According to DFT (r2SCAN), ThAl2C (R-3m) has a formation enthalpy of 0.08 eV per atom.
At the rVV10 level, SnGeSb4Se8 (R-3m) shows a formation enthalpy of -0.29 eV per atom.
At the PBE+D4 level, SrO (P63/mmc) (started as P63/mmc) shows a formation enthalpy of -2.72 eV per atom. In experiments on SrO (rock salt, Fm-3m), the formation enthalpy is -141 kcal/mol.
According to DFT (PBE), S5 Ta1 V1 (Pm, No. 6) has a formation enthalpy of -0.49 eV per atom.
At the DFT (r2SCAN) level, Ge1 Pd1 Pt1 Si1 (Pm, No. 6) (remark: doubtful: it includes the strain energy of another functional's geometry) shows a formation enthalpy of -0.52 eV per atom.
According to PET-OMAD-S (machine-learned potential), Ga1 In3 P1 Sb3 (Pmm2, No. 25) has a formation enthalpy of -0.09 eV per atom.
At the DFT (PBE) level, Ca1 Pb2 Sb2 (P-3m1, No. 164) (remark: doubtful: it includes the strain energy of another functional's geometry) shows a formation enthalpy of -0.28 eV per atom.
At the DFT (PBEsol) level, As1 Cl3 Sr3 (Pm-3m, No. 221) shows a formation enthalpy of -2.09 eV per atom.
According to DFT (r2SCAN), Ba1 O6 Sr1 Ti2 (Fm-3m, No. 225) (remark: doubtful: it includes the strain energy of another functional's geometry) has a formation enthalpy of -3.43 eV per atom.
At the DFT (PBE) level, GaSe (P-6m2) (remark: doubtful: it includes the strain energy of another functional's geometry) shows a formation enthalpy of -0.58 eV per atom. When it is measured, the formation enthalpy is -159 kJ/mol (298 K).
According to DFT (PBEsol), 27R-SiC (R3m, No. 160) has a formation enthalpy of -0.27 eV per atom. When SiC (phase not stated) is measured, the formation enthalpy is -65.3 kJ/mol, or -0.338 eV/atom (298 K, marked uncertain).
At the SCAN level, Ge2 Sb1 Sc1 Te5 (P3m1, No. 156) (remark: doubtful: it includes the strain energy of another functional's geometry) shows a formation enthalpy of -0.41 eV per atom.
According to PBE+U, Bi2 Fe2 Mn2 O9 (P2_1/c, No. 14) has a formation enthalpy of -1.78 eV per atom.
At the DFT (r2SCAN) level, Rb2SnBr3I3 (Fmm2) (remark: doubtful: it includes the strain energy of another functional's geometry) shows a formation enthalpy of -1.33 eV per atom.
According to SevenNet-0 (machine-learned potential), N3 W2 Zr1 (I4/mmm, No. 139) has a formation enthalpy of -0.46 eV per atom.
At the DFT-LDA level, Mg4SeTe3 (P4mm) shows a formation enthalpy of -0.80 eV per atom.
At the DFT (PBEsol) level, Ir1 Mn1 (Pm-3m, No. 221) (remark: doubtful) shows a formation enthalpy of 0.00 eV per atom.
At the DFT (PBEsol) level, Hg4 S1 Se3 (P3m1, No. 156) shows a formation enthalpy of -0.22 eV per atom.
According to DFT (PBE), As1 Bi1 Lu1 Y1 (R3m, No. 160) has a formation enthalpy of -1.14 eV per atom.
According to DFT (PBEsol), Co3 Se1 Sn2 Te1 (R3m, No. 160) has a formation enthalpy of -0.15 eV per atom.
According to DFT (PBE), B2 Ca3 Co6 Ni1 (R-3m, No. 166) has a formation enthalpy of -0.10 eV per atom.
According to DFT (PBEsol), Ba2SbTaO6 (P4/mmm) has a formation enthalpy of -2.51 eV per atom.
According to DFT (PBEsol), Ba1 Hf1 O6 Sr1 Ti1 (P4_2/mmc, No. 131) has a formation enthalpy of -3.31 eV per atom.
At the PET-OMat-S (machine-learned potential) level, Al1 Mn3 (I4/mmm, No. 139) shows a formation enthalpy of -0.16 eV per atom.
According to SCAN, rock-salt AlAs has a formation enthalpy of -0.24 eV per atom. As measured, AlAs (F-43m) has a formation enthalpy of -116.3 kJ/mol (298.15 K).
At the DFT (PBEsol) level, Ge1 Ir6 Si1 Ta1 (P-6, No. 174) shows a formation enthalpy of -0.24 eV per atom.
At the MACE-MPA-0 (machine-learned potential) level, Lu2ScAlO6 (R-3) (R-3 order with 36% unlike pairs) shows a formation enthalpy of -3.52 eV per atom.
According to DFT (PBEsol), Na3Ag3P2 (Pmmm) has a formation enthalpy of 0.07 eV per atom.
According to PBE+U, Cd1 Eu2 P2 (Cmc2_1, No. 36) has a formation enthalpy of -0.93 eV per atom.
At the DFT (PBEsol) level, O6 Pb1 Sr1 Zr2 (P4/mmm, No. 123) shows a formation enthalpy of -2.94 eV per atom.
According to DFT (PBEsol), Au1 Ga1 Se2 (P3m1, No. 156) has a formation enthalpy of -0.18 eV per atom.
At the DFT (PBEsol) level, MoZr2C2N (P3m1) shows a formation enthalpy of -0.86 eV per atom.